Computed values

DFT-LDA gives CdSSe₄ (Pmn2₁) (+0.8% uniaxial strain along [100]) a calculated E_g of 0.6 eV. WC predicts that Li₄O₁₀SiSnTi₂ (P4̄m2) has an electron effective mass m* of 2.22 m₀. Stillinger-Weber (force field) predicts that ordered CdTe₀.₂₅S₀.₇₅ (P4̄3m) (+0.8% uniaxial strain along [111]) (remark: without LO-TO splitting) has a maximum zone-center phonon frequency (no LO-TO splitting) of 365 1/cm. DFT (PBEsol) predicts that SnO2 (P6222) (remark: without LO-TO splitting) has a maximum zone-center phonon frequency (no LO-TO splitting) of 883 1/cm. Measurements on SnO2 (rutile, P42/mnm) find a highest zone-centre phonon of 779.5 cm⁻¹ (powder, 80 K, Raman spectroscopy). rev-vdW-DF2 gives Sn2Ge2SSe3 (Pm) an electron effective mass m* of 0.24 m₀. SevenNet-0 (machine-learned potential) gives the tungsten cobalt platinum silicide W₈CoPtSi₂ (P422) a G_Hill of 55.40 GPa, an E_Hill of 155.5 GPa, a C11 of 349.7 GPa, a C12 of 293.8 GPa, a C13 of 209.4 GPa and a C33 of 322.2 GPa. PET-OMat-S (machine-learned potential) gives FeCoMn (P3m1) a lowest q = 0 optical phonon frequency ν_opt (minus sign if imaginary) of 138.9 1/cm. TPSS predicts that InSbS3 (R3m) has an electron effective mass m* of 0.26 m₀. PET-OMat-S (machine-learned potential) gives ZrO₂ (zirconia) (Pca2₁) a volume per atom of 12 A^3/atom. In the lab, it shows a volume of 11.28 Å³/atom (diffraction). DFT-LDA predicts that V2TaNbS8 (C2/m) has a volume per atom of 17 A^3/atom. DFT (PBEsol) predicts that Zr6Al2CO (C2/m) has a heat of formation of -1.0 eV per atom. DFT (PBEsol) gives alpha-cristobalite silica (+0.75% shear strain between [110] and [001]) an elastic strain energy of 0.184 meV per atom and a τ of 0.529 GPa. r2SCAN meta-GGA predicts that intermetallic LuYZrTa (Pmm2) (-0.75% biaxial strain in the (001) plane) has a N(E) within ~0.2 eV of E_F of 0.997 states/eV per atom, a mean carrier speed at the Fermi energy of 2.605 10⁵ m/s, an elastic strain energy of 1.530 meV per atom and an avg. in-plane stress (+ = tension) of -1.115 GPa. PET-OMAD-S+D3(BJ) (machine-learned potential) predicts that HfO₈Si₂Ti (Pmmm) (-1.5% biaxial strain in the (010) plane) has an elastic strain energy of 9.617 meV per atom and an avg. in-plane stress (+ = tension) of -11.05 GPa. r2SCAN meta-GGA gives intermetallic RhPt₂Ni (P3m1) (on the lattice of CoPt2Ni) a magnetization M of 0.7 μB per atom. WC gives the tin zinc sulfide SnZnS₂ (P4/mmm) (remark: doubtful) a mean carrier speed at the Fermi energy of 7.810 10⁵ m/s. RPBE predicts that 21R-silicon carbide has a calculated E_g of 1.9 eV. Experiment gives it a band gap of 2.86 eV (21R, exciton energy gap, at 4.2 or 6 K). MACE-MPA-0 (machine-learned potential) gives the copper indium gallium oxide Cu₄In₃GaO₈ (P3̄m1) (+1.5% biaxial strain in the (0001) plane) a volume per atom of 14 A^3/atom. GW (G0W0 from PBE) gives B2 cesium chloride a calculated E_g (direct) of 7.473 eV. Experimentally, it has a band gap of 8.2 eV. DFT-LDA gives an atomically thin sheet of Sb₃ScSe₂Te₄ (remark: doubtful: it includes the strain energy of another functional's geometry) a heat of formation of -0.4 eV per atom. DFT-LDA predicts that Fe2Co5 (I4/mmm) (-0.5% biaxial strain in the (001) plane) (remark: doubtful) has a N(E) within ~0.2 eV of E_F of 1.534 states/eV per atom, a spin polarization P close to the Fermi level of -11.33 %, a maximum local spin moment of 1.318 μ_B, an elastic strain energy of 0.694 meV per atom and an avg. in-plane stress (+ = tension) of -2.248 GPa. DFT-LDA gives monoclinic sodium carbonate a calculated E_g (direct) of 3.602 eV. r2SCAN meta-GGA predicts that intermetallic Mo₂Ni (P3̄m1) has a calculated E_g of 0.0 eV. SevenNet-0 (machine-learned potential) gives SSeTeZn₃ (P3m1) (remark: without LO-TO splitting) a maximum zone-center phonon frequency (no LO-TO splitting) of 258 1/cm.